Relaxed structures from a DFT study of Se on O's site in Pb2ZrTiO6 (R3m)

They can include metastable forms and reference structures, such as a clean host or a free molecule. Learned potentials proposed many of the starting structures, and made any amorphous part.

A periodic cell (O35Pb12SeTi6Zr6, charge +5, atomic moments summing to 0.8 μB), relaxed in r2SCAN with forces of up to 0.14 eV/Å left:
60
Lattice="5.7339 -6.621 -4.7477 -2.867 8.2762 -4.7477 5.7339 6.621 4.7477" pbc="T T T"
O 4.191 2.406 -7.484
Ti 2.821 1.634 -6.194
O 5.641 -1.633 -5.254
O 2.63 3.358 -5.257
Pb 3.156 -1.752 -5.181
O 4.277 5.82 -5.223
O 7.153 5.849 -5.239
O 4.082 0.821 -5.077
Pb 5.918 3.281 -4.925
Pb 8.399 8.087 -4.847
Zr 5.725 0.106 -4.076
Zr 2.978 4.883 -3.802
Zr 8.635 4.913 -3.835
Pb 5.772 -3.895 -3.115
O 1.175 4.238 -2.932
O 2.645 6.737 -2.9
O 5.652 1.756 -2.81
O 6.941 4.192 -2.8
O 7.227 9.065 -2.833
O 1.51 9.2 -2.763
O 4.285 -0.879 -2.695
O 4.212 4.009 -2.654
O 8.406 6.681 -2.722
O 4.226 9.111 -2.691
Pb 0.185 6.552 -2.649
O 3.028 -3.257 -2.504
O 6.855 -0.971 -2.533
Pb 3.156 1.64 -2.523
Pb 8.777 1.619 -2.464
Pb 5.877 6.598 -2.517
Se 5.529 -1.663 -1.586
Ti 2.51 -1.627 -1.598
Ti 0.067 3.292 -1.631
Ti 8.651 -1.646 -1.464
Ti 5.809 3.341 -1.508
Ti 2.895 8.24 -1.469
O 8.648 0.009 -0.468
O 4.309 2.44 -0.469
O 1.404 2.499 -0.511
O 5.553 4.952 -0.466
O 1.348 7.534 -0.538
O 4.173 7.45 -0.456
O 6.99 7.547 -0.513
O 3.022 -0.194 -0.399
O 7.152 2.572 -0.42
O 10.063 2.554 -0.367
O 2.69 9.924 -0.449
Pb 5.857 9.802 -0.288
O 4.348 12.42 -0.321
Pb 3.038 4.768 -0.163
Pb 5.774 0.441 0.134
Zr 2.823 1.542 0.824
Zr 5.667 6.617 0.84
Zr 8.564 1.756 0.942
O 2.929 3.396 1.908
O 4.002 5.861 1.91
O 5.551 8.393 1.951
O 7.077 5.766 2.054
O 4.156 10.691 2.193
Pb 5.455 3.182 2.255

A periodic cell (O35Pb12SeTi6Zr6, charge +2), relaxed in r2SCAN with forces of up to 0.27 eV/Å left:
60
Lattice="5.7339 -6.621 -4.7477 -2.867 8.2762 -4.7477 5.7339 6.621 4.7477" pbc="T T T"
O 4.185 2.507 -7.589
Pb 3.161 4.791 -7.233
Ti 2.921 1.705 -6.165
O 5.839 -1.615 -5.315
O 4.427 5.758 -5.311
O 4.282 0.808 -5.17
O 3.028 3.302 -5.216
O 7.138 5.84 -5.195
Se 1.338 5.89 -5.072
Pb 5.964 3.061 -4.828
Zr 8.634 4.919 -3.893
Zr 5.599 -0.143 -3.755
Zr 3.376 4.979 -3.797
O 1.294 4.749 -3.539
O 1.619 -0.58 -3.091
O 7.298 -0.852 -2.874
O 0.209 1.883 -2.878
O 1.463 8.935 -2.864
O 5.936 1.667 -2.814
O 7.127 4.135 -2.806
O 8.574 6.728 -2.825
O 4.172 9.212 -2.822
O 3.178 6.691 -2.712
O 7.193 9.117 -2.725
O 4.416 3.866 -2.631
O 4.31 -0.983 -2.474
Pb 8.377 1.479 -2.549
Pb 2.674 1.642 -2.55
Pb 6.045 6.74 -2.543
Pb -0.078 6.631 -2.369
Ti 2.466 -1.523 -1.776
Ti 8.725 -1.65 -1.487
Ti -0.131 3.281 -1.474
Ti 2.855 8.179 -1.537
Ti 5.759 3.263 -1.431
O 2.506 0.151 -0.673
O 1.577 2.756 -0.67
O 4.096 12.558 -0.658
O 7.323 2.522 -0.593
O 7.137 7.562 -0.572
O 2.785 9.951 -0.555
O 8.55 0.008 -0.487
O 5.871 4.959 -0.477
O 1.452 7.467 -0.509
O 4.513 2.354 -0.39
O 10.154 2.493 -0.414
O 4.326 7.631 -0.449
Pb 8.355 4.863 -0.331
Pb 5.693 9.741 -0.221
Pb 5.896 0.099 -0.084
Pb 2.668 4.892 -0.075
Pb 2.862 14.831 -0.037
Zr 2.899 1.595 0.793
Zr 5.596 6.643 0.807
Zr 8.629 1.706 0.911
O 8.33 3.545 1.779
O 2.864 3.391 1.863
O 4.297 5.799 2.021
O 4.434 10.77 1.953
Pb 5.656 3.089 2.21

A periodic cell (O35Pb12SeTi6Zr6, charge +1, atomic moments summing to 0.8 μB), relaxed in r2SCAN with forces of up to 0.31 eV/Å left:
60
Lattice="5.7339 -6.621 -4.7477 -2.867 8.2762 -4.7477 5.7339 6.621 4.7477" pbc="T T T"
O 4.176 2.468 -7.599
Pb 3.166 4.827 -7.218
Ti 2.897 1.682 -6.229
O 5.819 -1.621 -5.328
O 4.266 0.772 -5.279
O 4.312 5.71 -5.284
O 2.93 3.261 -5.221
O 7.053 5.686 -5.231
Se 1.268 5.957 -5.132
Pb 0.11 3.196 -4.821
Pb 5.91 3.233 -4.821
Zr 8.642 4.969 -3.937
Zr 5.62 -0.08 -3.815
Zr 3.155 4.881 -3.696
O 5.911 1.678 -2.86
O -1.203 4.197 -2.946
O 8.591 6.722 -2.888
O 1.494 8.916 -2.916
O 4.251 9.08 -2.882
O 7.21 -0.967 -2.847
O 4.151 -0.854 -2.757
O 4.639 3.995 -2.808
O 7.315 3.961 -2.784
O 1.529 4.059 -2.809
O 7.186 9.118 -2.789
O 3.094 6.655 -2.727
Pb 2.652 1.652 -2.579
Pb 5.808 6.928 -2.597
Pb 8.388 1.692 -2.548
Pb -0.025 6.608 -2.392
Ti 2.45 -1.509 -1.86
Ti 8.616 -1.667 -1.467
Ti -0.05 3.317 -1.54
Ti 2.835 8.216 -1.535
Ti 5.739 3.27 -1.447
O 4.033 12.583 -0.75
O 2.449 0.134 -0.702
O 7.187 2.337 -0.595
O 10.033 2.541 -0.578
O 7.141 7.488 -0.62
O 2.795 9.929 -0.6
O 4.384 2.403 -0.499
O 1.423 2.637 -0.49
O 5.869 4.883 -0.452
O 1.455 7.443 -0.531
O 4.334 7.584 -0.534
O 8.546 -0.082 -0.448
Pb 8.369 5.076 -0.376
Pb 5.926 0.094 -0.098
Pb 2.6 4.82 -0.098
Zr 2.872 1.552 0.769
Zr 5.504 6.601 0.79
Zr 8.637 1.787 0.853
O 7.285 6.058 1.607
O 8.274 3.557 1.731
O 2.817 3.311 1.878
O 5.844 8.381 1.888
O 4.25 5.677 2.009
Pb 5.552 3.17 2.223
Pb 5.715 6.614 4.655

A periodic cell (O77Pb26SeTi13Zr13), relaxed in r2SCAN with forces of up to 0.12 eV/Å left:
130
Lattice="11.4679 -3.3105 4.7477 8.6009 1.6552 -9.4954 2.867 8.2762 9.4954" pbc="T T T"
O 9.974 2.491 -7.591
Ti 8.644 1.638 -6.218
O 12.934 0.752 -5.352
O 7.21 0.813 -5.292
O 10.101 0.869 -5.279
O 15.783 0.88 -5.324
O 8.679 3.274 -5.271
Pb 11.517 3.135 -4.838
Zr 11.471 -0.069 -3.872
Zr 17.218 0.071 -3.862
Zr 8.848 4.906 -3.679
O 12.993 -0.974 -2.88
O 15.69 -0.848 -2.883
O 11.685 1.664 -2.864
O 17.159 1.833 -2.943
O 18.718 -0.867 -2.849
O 5.756 1.76 -2.843
O 10.193 3.769 -2.836
O 7.267 3.963 -2.791
O 12.803 4.142 -2.817
Pb 14.206 1.586 -2.53
Pb 8.614 1.703 -2.439
Pb 11.46 6.836 -2.415
Ti 16.791 3.513 -1.776
Ti 14.373 -1.638 -1.508
Ti 5.78 3.316 -1.495
Ti 11.513 3.335 -1.453
O 15.544 2.624 -0.711
O 16.801 5.121 -0.75
O 14.321 0.005 -0.576
O 2.79 0.079 -0.631
O 10.071 2.36 -0.577
O 4.307 2.519 -0.598
O 8.531 -0.056 -0.512
O 12.855 2.45 -0.494
O 7.173 2.489 -0.512
O 11.37 4.964 -0.528
O 12.979 7.442 -0.517
O 10.152 7.653 -0.518
Se 18.593 2.708 -0.437
Pb 5.761 -0.03 -0.065
Pb 17.349 0 -0.023
Pb 11.496 0.125 -0.045
Pb 8.589 5 -0.023
Pb 14.307 4.995 -0.046
Zr 2.901 1.643 0.852
Zr 8.616 1.664 0.879
Zr 14.374 1.665 0.858
Zr 11.469 6.645 0.9
O 4.384 0.664 1.805
O 15.992 0.874 1.8
O 18.696 5.578 1.806
O 9.862 5.89 1.848
O 15.626 5.858 1.848
O 11.593 -1.541 1.919
O 10.136 0.738 1.861
O 7.096 0.832 1.924
O 12.858 0.839 1.904
O 2.945 3.401 1.881
O 8.731 3.419 1.874
O 14.445 3.43 1.872
O 7.189 5.654 1.889
O 12.902 5.683 1.947
O 11.566 8.397 1.914
O 20.366 3.288 2.114
Pb 8.555 -1.605 2.315
Pb 14.351 -1.635 2.296
Pb 5.767 3.345 2.265
Pb 11.472 3.319 2.304
Pb 17.162 3.31 2.298
Pb 14.363 8.218 2.288
Pb 8.602 8.337 2.287
Ti 5.733 0.014 3.224
Ti 8.597 4.999 3.245
Ti 20.08 4.978 3.25
Ti 11.481 0.004 3.252
Ti 14.326 4.94 3.256
O 5.568 1.666 4.112
O 4.409 4.278 4.092
O 10.138 4.283 4.124
O 19.998 6.656 4.147
O 10.059 -0.845 4.173
O 12.928 -0.728 4.224
O 11.39 1.683 4.171
O 17.215 1.67 4.168
O 12.972 4.05 4.213
O 7.235 4.061 4.155
O 18.725 4.116 4.231
O 15.83 4.23 4.179
O 8.545 6.637 4.189
O 14.272 6.6 4.181
O 1.626 4.006 4.29
Pb 8.582 1.701 4.554
Pb 14.308 1.631 4.711
Pb 11.466 6.561 4.695
Pb 17.265 6.617 4.691
Pb 5.75 6.743 4.67
Zr 11.429 3.289 5.63
Zr 17.194 3.319 5.617
Zr 5.581 3.42 5.562
Zr 8.625 8.306 5.626
O 7.076 2.336 6.338
O 9.716 2.694 6.489
O 15.603 2.529 6.574
O 17.309 5.048 6.636
O 11.572 5.057 6.596
O 4.345 7.329 6.618
O 10.088 7.334 6.644
O 7.033 7.508 6.596
O 12.869 2.315 6.692
O 5.847 5.078 6.664
O 12.802 7.438 6.665
Pb 11.658 -0.142 7.047
Pb 14.36 4.964 7.042
Pb 8.609 5.071 6.954
Ti 14.314 1.673 7.999
Ti 5.761 6.65 7.996
Ti 11.496 6.646 7.988
O 14.298 3.319 8.923
O 10.106 5.643 8.889
O 15.847 5.718 8.93
O 12.949 5.822 8.927
O 18.677 5.821 8.919
O 7.242 6.026 8.963
Pb 11.573 3.52 9.377
Zr 8.607 4.948 10.327
Zr 14.364 5.043 10.373
O 8.758 6.688 11.338
O 12.838 4.131 11.368
Pb 14.315 4.969 14.219

A periodic cell (O77Pb26SeTi13Zr13, charge +2), relaxed in r2SCAN with forces of up to 0.15 eV/Å left:
130
Lattice="11.4679 -3.3105 4.7477 8.6009 1.6552 -9.4954 2.867 8.2762 9.4954" pbc="T T T"
O 9.925 2.56 -7.516
Ti 8.615 1.689 -6.215
O 7.241 0.721 -5.277
O 12.944 0.742 -5.303
O 15.792 0.949 -5.257
O 8.44 3.359 -5.283
O 10.035 0.926 -5.203
Pb 11.501 3.22 -4.847
Zr 11.471 -0.036 -3.879
Zr 17.192 0.097 -3.841
Zr 8.785 4.916 -3.698
O 12.969 -0.983 -2.859
O 18.658 -0.977 -2.859
O 5.895 1.765 -2.855
O 7.08 4.198 -2.892
O 12.7 4.2 -2.889
O 15.675 -0.823 -2.849
O 11.684 1.655 -2.802
O 10.069 3.742 -2.775
O 17.411 1.76 -2.693
Pb 14.142 1.581 -2.507
Pb 8.584 1.728 -2.44
Pb 11.417 6.77 -2.444
Ti 16.841 3.441 -1.746
Ti 14.363 -1.634 -1.486
Ti 5.745 3.333 -1.479
Ti 11.491 3.335 -1.448
O 16.722 5.135 -0.759
O 8.527 -0.022 -0.552
O 14.265 -0.002 -0.555
O 2.743 0.07 -0.598
O 7.282 2.601 -0.564
O 12.988 2.564 -0.554
O 10.18 2.306 -0.482
O 4.402 2.415 -0.54
O 15.844 2.478 -0.52
Se 19.019 3.37 -0.479
O 11.337 4.966 -0.532
O 13.058 7.365 -0.463
O 10.227 7.739 -0.548
Pb 14.291 5.019 -0.071
Pb 8.538 5.077 -0.073
Pb 5.685 -0.02 -0.046
Pb 17.239 -0.007 -0.03
Pb 11.429 0.128 -0.041
Zr 2.841 1.634 0.874
Zr 8.597 1.695 0.901
Zr 14.343 1.674 0.888
Zr 17.196 6.574 0.861
Zr 11.454 6.67 0.875
O 4.33 0.607 1.826
O 15.553 5.889 1.838
O 10.054 0.62 1.884
O 15.835 0.712 1.902
O 7.054 0.856 1.908
O 12.772 0.858 1.864
O 3.1 3.374 1.931
O 14.456 3.41 1.943
O 9.835 5.933 1.858
O 11.633 -1.613 2.033
O 8.809 3.372 1.99
O 18.578 5.537 1.972
O 7.131 5.584 1.953
O 12.818 5.636 2.011
O 11.622 8.363 1.979
Pb 5.651 3.364 2.234
Pb 14.347 8.226 2.249
Pb 8.57 8.398 2.246
Pb 8.505 -1.584 2.297
Pb 14.359 -1.58 2.321
O 20.384 3.208 2.258
Pb 17.124 3.289 2.289
Pb 11.421 3.398 2.264
Ti 5.707 0.017 3.235
Ti 8.588 5.026 3.247
Ti 20.006 4.968 3.219
Ti 11.45 0.025 3.268
Ti 14.313 4.952 3.271
O 5.524 1.692 4.103
O 11.329 1.71 4.14
O 4.439 4.391 4.137
O 17.168 1.667 4.205
O 15.881 4.3 4.185
O 10.214 4.408 4.155
O 8.473 6.636 4.218
O 14.219 6.637 4.173
O 20.037 6.656 4.164
O 10.116 -0.854 4.273
O 12.982 -0.618 4.263
O 1.737 3.882 4.349
O 7.333 4.013 4.281
O 13.026 4.061 4.33
O 18.79 4.058 4.325
Pb 11.477 6.73 4.433
Pb 8.513 1.813 4.468
Pb 14.253 1.66 4.688
Pb 17.242 6.624 4.689
Pb 22.798 6.619 4.677
Pb 5.798 6.717 4.664
Zr 11.406 3.293 5.603
Zr 5.598 3.402 5.568
Zr 8.621 8.291 5.636
Zr 17.168 3.325 5.655
O 9.61 2.729 6.362
O 6.976 2.164 6.469
O 12.813 2.116 6.607
O 15.547 2.608 6.613
O 4.289 7.218 6.639
O 12.792 7.341 6.638
O 7.011 7.547 6.618
O 5.948 5.027 6.71
O 17.346 5.046 6.685
O 10.088 7.224 6.665
Pb 11.461 -0.109 6.932
Pb 8.494 5.01 6.92
O 11.696 4.776 6.98
Pb 14.35 4.981 6.975
Ti 11.479 6.745 7.907
Ti 14.265 1.592 7.97
Ti 5.756 6.654 8.031
O 13.961 3.326 8.845
O 15.862 5.648 8.969
O 12.961 5.883 9.019
O 18.711 5.9 8.967
O 7.281 6.085 8.997
O 10.237 5.56 9.057
Pb 11.764 3.92 9.169
Zr 14.436 5.062 10.399
O 12.683 4.139 11.194
O 8.764 6.667 11.392

A periodic cell (O77Pb26SeTi13Zr13, charge +4), relaxed in r2SCAN:
130
Lattice="11.4679 -3.3105 4.7477 8.6009 1.6552 -9.4954 2.867 8.2762 9.4954" pbc="T T T"
O 9.906 2.57 -7.594
Ti 8.661 1.65 -6.25
O 7.224 0.805 -5.267
O 12.923 0.792 -5.308
O 15.788 0.782 -5.276
O 10.048 0.882 -5.277
O 8.501 3.391 -5.335
Pb 11.686 3.18 -4.874
Zr 11.502 -0.018 -3.871
Zr 8.781 4.812 -3.864
Zr 17.254 0.138 -3.801
O 15.734 -0.912 -2.859
O 11.536 1.748 -2.899
O 5.696 1.807 -2.864
O 7.127 4.099 -2.918
O 12.978 -0.877 -2.787
O 18.678 -0.932 -2.805
O 10.142 4.058 -2.757
O 12.863 4.059 -2.845
Pb 14.17 1.717 -2.521
O 17.468 1.68 -2.53
Pb 11.522 6.889 -2.463
Pb 8.762 1.634 -2.441
Ti 16.966 3.386 -1.808
Ti 14.387 -1.612 -1.494
Ti 5.81 3.23 -1.52
Ti 11.509 3.385 -1.464
O 16.963 4.99 -0.651
O 2.854 0.047 -0.569
O 10.111 2.376 -0.565
O 12.921 2.444 -0.571
O 15.771 2.507 -0.604
O 10.059 7.356 -0.594
O 8.59 -0.013 -0.53
O 14.392 -0.03 -0.5
O 4.337 2.528 -0.546
O 7.209 2.515 -0.55
O 12.942 7.436 -0.548
O 11.478 4.902 -0.444
Pb 17.25 0.036 -0.081
Pb 14.438 5.04 -0.064
Pb 8.633 5.127 -0.102
Pb 5.723 -0.074 -0.041
Pb 11.45 0.069 -0.018
Se 18.481 3.85 0.706
Zr 14.3 1.641 0.787
Zr 2.921 1.649 0.866
Zr 8.618 1.679 0.864
Zr 17.326 6.575 0.931
Zr 11.5 6.661 0.876
O 19.862 3.41 1.831
O 11.538 -1.551 1.949
O 4.362 0.737 1.907
O 10.121 0.769 1.911
O 12.826 0.822 1.883
O 15.896 0.932 1.916
O 2.815 3.43 1.896
O 8.694 3.369 1.921
O 14.523 3.423 1.871
O 7.211 5.638 1.916
O 12.978 5.699 1.923
O 9.952 5.775 1.916
O 15.685 5.869 1.889
O 11.496 8.399 1.908
O 7.109 0.821 1.964
Pb 5.823 3.407 2.247
Pb 11.39 3.373 2.244
Pb 8.698 8.547 2.213
Pb 8.587 -1.618 2.324
Pb 14.32 -1.6 2.327
O 18.77 6.15 2.3
Pb 14.545 8.235 2.252
Pb 16.692 3.001 2.465
Ti 5.79 0.032 3.242
Ti 14.248 5.026 3.246
Ti 8.615 5.082 3.215
Ti 11.477 0.032 3.272
Ti 20.085 5.116 3.329
O 12.951 -0.735 4.211
O 5.605 1.625 4.197
O 11.455 1.677 4.201
O 17.237 1.687 4.16
O 7.209 3.998 4.157
O 10.006 4.095 4.181
O 12.915 4.131 4.19
O 15.8 4.114 4.158
O 4.292 4.164 4.19
O 14.324 6.603 4.23
O 10.104 -0.829 4.276
O 18.738 4.17 4.311
O 8.581 6.575 4.281
Pb 8.619 1.965 4.362
O 20.272 6.6 4.397
Pb 17.321 6.673 4.64
Pb 11.441 -3.231 4.714
Pb 14.285 1.636 4.721
Pb 11.467 6.719 4.704
Pb 5.776 6.802 4.692
Zr 11.437 3.321 5.583
Zr 5.669 3.418 5.584
Zr 17.256 3.35 5.643
Zr 8.613 8.324 5.614
O 7.166 2.255 6.447
O 15.677 2.445 6.633
O 4.363 7.315 6.627
O 7.07 7.463 6.633
O 12.771 7.465 6.641
O 9.917 2.493 6.694
O 12.927 2.455 6.68
O 5.845 5.047 6.695
O 11.482 5.024 6.711
O 17.139 5.056 6.666
O 10.083 7.362 6.672
Pb 11.673 -0.072 6.912
Pb 14.598 5.049 6.994
Pb 8.643 5.123 7.032
Ti 14.362 1.649 7.969
Ti 5.792 6.642 8.021
Ti 11.47 6.683 7.986
Pb 11.925 3.615 8.805
O 12.833 0.879 8.926
O 14.275 3.332 8.914
O 18.673 5.779 8.926
O 15.844 5.73 8.973
O 10.079 5.752 8.961
O 12.907 5.775 8.954
O 7.233 5.922 8.983
Zr 14.359 5.026 10.419
O 8.598 6.746 11.345
O 12.878 4.034 11.419

A periodic cell (O77Pb26SeTi13Zr13, charge +1, atomic moments summing to 0.8 μB), relaxed in r2SCAN:
130
Lattice="11.4679 -3.3105 4.7477 8.6009 1.6552 -9.4954 2.867 8.2762 9.4954" pbc="T T T"
O 9.932 2.555 -7.541
Ti 8.62 1.652 -6.2
O 12.94 0.74 -5.326
O 7.194 0.798 -5.293
O 8.509 3.326 -5.267
O 10.07 0.927 -5.227
Pb 11.519 3.189 -4.839
Zr 11.456 -0.045 -3.86
Zr 17.192 0.09 -3.849
Zr 8.822 4.893 -3.669
O 12.973 -0.984 -2.871
O 18.674 -0.924 -2.861
O 15.662 -0.804 -2.856
O 5.861 1.786 -2.87
O 12.706 4.216 -2.867
O 11.712 1.671 -2.828
O 17.313 1.811 -2.83
O 10.099 3.713 -2.774
O 7.128 4.153 -2.832
Pb 14.173 1.573 -2.512
Pb 8.588 1.661 -2.432
Pb 11.435 6.81 -2.43
Ti 16.79 3.474 -1.769
Ti 14.355 -1.63 -1.496
Ti 5.754 3.329 -1.482
Ti 11.496 3.337 -1.446
O 16.741 5.122 -0.755
O 2.743 0.075 -0.605
O 4.37 2.434 -0.563
O 15.722 2.505 -0.609
O 7.247 2.566 -0.55
O 8.505 -0.043 -0.507
O 14.252 -0.004 -0.548
O 10.153 2.309 -0.5
O 12.952 2.54 -0.536
Se 18.799 3.033 -0.468
O 11.335 4.965 -0.518
O 13.003 7.403 -0.491
O 10.165 7.7 -0.502
Pb 5.705 -0.022 -0.053
Pb 17.301 -0.003 -0.007
Pb 11.445 0.138 -0.044
Pb 8.561 5.039 -0.038
Pb 14.274 4.998 -0.036
Zr 17.183 6.601 0.845
Zr 2.855 1.641 0.87
Zr 8.593 1.687 0.891
Zr 14.349 1.667 0.88
Zr 11.453 6.661 0.907
O 4.342 0.634 1.819
O 18.682 5.564 1.831
O 10.058 0.656 1.891
O 15.88 0.773 1.877
O 7.056 0.861 1.917
O 12.774 0.89 1.885
O 3.036 3.398 1.902
O 8.771 3.401 1.933
O 14.466 3.423 1.904
O 7.153 5.621 1.931
O 9.838 5.918 1.858
O 15.599 5.88 1.866
O 11.6 8.402 1.942
O 11.627 -1.562 1.961
O 12.872 5.664 1.966
O 20.4 3.248 2.181
Pb 5.653 3.344 2.246
Pb 8.541 -1.553 2.315
Pb 14.34 -1.615 2.318
Pb 17.144 3.276 2.307
Pb 11.433 3.365 2.285
Pb 14.334 8.212 2.294
Pb 8.588 8.378 2.276
Ti 5.708 0.019 3.228
Ti 8.575 5.01 3.25
Ti 11.458 0.022 3.263
Ti 14.319 4.941 3.27
Ti 20.047 4.977 3.261
O 5.513 1.69 4.102
O 10.167 4.339 4.131
O 4.434 4.351 4.114
O 10.092 -0.883 4.214
O 7.193 -0.711 4.203
O 12.96 -0.659 4.237
O 11.323 1.69 4.177
O 17.152 1.661 4.211
O 7.291 4.025 4.239
O 12.991 4.026 4.248
O 18.734 4.07 4.25
O 15.843 4.257 4.192
O 8.509 6.638 4.215
O 14.231 6.609 4.201
O 19.975 6.647 4.174
O 1.688 3.924 4.343
Pb 8.531 1.769 4.512
Pb 14.288 1.654 4.717
Pb 11.454 6.527 4.664
Pb 17.231 6.62 4.702
Pb 22.843 6.62 4.706
Pb 5.759 6.725 4.684
Zr 11.407 3.283 5.634
Zr 17.176 3.324 5.648
Zr 5.582 3.421 5.566
Zr 8.61 8.301 5.629
O 6.977 2.206 6.405
O 9.631 2.749 6.439
O 15.559 2.59 6.6
O 11.614 5.041 6.619
O 4.327 7.285 6.628
O 7.019 7.555 6.63
O 12.822 2.243 6.691
O 5.909 5.064 6.686
O 17.34 5.058 6.653
O 10.089 7.329 6.661
O 12.807 7.458 6.716
Pb 8.553 5.039 6.948
Pb 11.536 -0.156 6.982
Pb 14.319 4.958 7.026
Ti 14.274 1.651 8.012
Ti 5.747 6.654 8.023
Ti 11.467 6.685 7.966
O 14.167 3.309 8.93
O 10.137 5.602 8.927
O 15.84 5.68 8.939
O 18.688 5.882 8.949
O 12.913 5.806 8.969
O 7.245 6.06 8.999
Pb 11.635 3.734 9.408
Zr 14.406 5.054 10.384
O 12.799 4.15 11.351
O 8.764 6.683 11.367

A periodic cell (O77Pb26SeTi13Zr13, charge +3, atomic moments summing to 0.8 μB), relaxed in r2SCAN:
130
Lattice="11.4679 -3.3105 4.7477 8.6009 1.6552 -9.4954 2.867 8.2762 9.4954" pbc="T T T"
O 9.9 2.564 -7.611
Ti 8.655 1.64 -6.254
O 12.949 0.742 -5.316
O 15.78 0.712 -5.303
O 7.216 0.835 -5.277
O 10.068 0.91 -5.293
O 8.504 3.397 -5.343
Pb 11.678 3.203 -4.853
Zr 11.488 -0.004 -3.887
Zr 8.777 4.824 -3.871
Zr 17.26 0.134 -3.821
O 15.732 -0.913 -2.873
O 11.564 1.745 -2.897
O 5.753 1.782 -2.867
O 7.128 4.113 -2.903
O 12.962 -0.911 -2.816
O 18.678 -0.925 -2.821
O 10.155 4.059 -2.782
O 12.871 4.054 -2.848
O 17.428 1.675 -2.553
Pb 14.18 1.693 -2.485
Pb 11.527 6.848 -2.459
Pb 8.681 1.648 -2.439
Ti 16.978 3.375 -1.824
Ti 14.398 -1.615 -1.489
Ti 5.787 3.249 -1.49
Ti 11.508 3.361 -1.46
O 16.971 5.007 -0.699
O 2.861 0.02 -0.558
O 10.097 2.391 -0.571
O 12.918 2.439 -0.563
O 4.334 2.475 -0.552
O 7.211 2.474 -0.563
O 15.756 2.543 -0.587
O 10.038 7.308 -0.611
O 12.927 7.437 -0.56
O 8.598 -0.016 -0.55
O 14.365 -0.004 -0.546
O 11.507 4.904 -0.47
Pb 5.728 -0.105 -0.051
Pb 14.411 4.993 -0.055
Pb 8.611 5.189 -0.145
Pb 17.261 -0.002 -0.048
Pb 11.475 0.051 -0.024
Se 18.574 3.898 0.538
Zr 14.332 1.646 0.825
Zr 2.928 1.63 0.865
Zr 8.628 1.681 0.852
Zr 17.33 6.532 0.914
Zr 11.501 6.649 0.872
O 19.889 3.416 1.776
O 11.535 -1.56 1.932
O 4.372 0.722 1.915
O 7.14 0.734 1.943
O 10.118 0.744 1.895
O 12.826 0.794 1.871
O 15.871 0.837 1.916
O 2.804 3.411 1.877
O 14.397 3.405 1.904
O 7.217 5.634 1.907
O 9.953 5.733 1.896
O 12.979 5.725 1.906
O 15.698 5.796 1.898
O 11.476 8.398 1.896
O 8.632 3.316 1.98
Pb 11.472 3.374 2.235
Pb 5.836 3.498 2.188
Pb 14.546 8.2 2.243
Pb 8.692 8.562 2.199
Pb 8.585 -1.592 2.287
Pb 14.335 -1.602 2.315
O 18.748 6.118 2.315
Pb 16.78 3.048 2.466
Ti 5.781 0.033 3.223
Ti 8.624 5.084 3.202
Ti 11.486 0.015 3.253
Ti 14.274 4.995 3.259
Ti 20.085 5.111 3.295
O 10.092 -0.844 4.245
O 12.943 -0.772 4.196
O 5.652 1.585 4.211
O 17.216 1.601 4.25
O 11.473 1.666 4.178
O 7.194 4.026 4.155
O 4.289 4.111 4.184
O 9.988 4.082 4.189
O 12.852 4.165 4.162
O 14.283 6.615 4.206
Pb 8.583 1.987 4.276
O 15.704 4.12 4.276
O 18.739 4.095 4.293
O 8.584 6.584 4.259
O 20.266 6.553 4.41
Pb 17.318 6.759 4.611
Pb 11.454 -3.234 4.702
Pb 14.325 1.646 4.723
Pb 11.516 6.619 4.709
Pb 5.776 6.792 4.691
Zr 11.424 3.285 5.567
Zr 5.68 3.402 5.576
Zr 17.248 3.375 5.634
Zr 8.632 8.306 5.611
O 7.2 2.287 6.435
O 15.728 2.372 6.646
O 12.971 2.47 6.647
O 4.379 7.327 6.631
O 12.787 7.445 6.621
O 7.08 7.455 6.631
O 9.957 2.47 6.721
O 5.83 5.047 6.675
O 11.48 5.033 6.654
O 17.166 5.032 6.716
O 10.095 7.367 6.677
Pb 11.692 -0.09 6.916
Pb 8.634 5.101 7.028
Pb 14.623 5.106 6.969
Ti 14.388 1.639 7.969
Ti 5.789 6.631 8.015
Ti 11.48 6.684 7.977
Pb 11.981 3.623 8.724
O 12.854 0.862 8.905
O 14.35 3.304 8.927
O 12.947 5.808 8.932
O 18.683 5.816 8.942
O 10.104 5.732 8.961
O 15.852 5.753 8.982
O 7.232 5.891 8.966
Zr 14.365 5.01 10.413
O 8.568 6.699 11.322
O 12.883 4.042 11.436
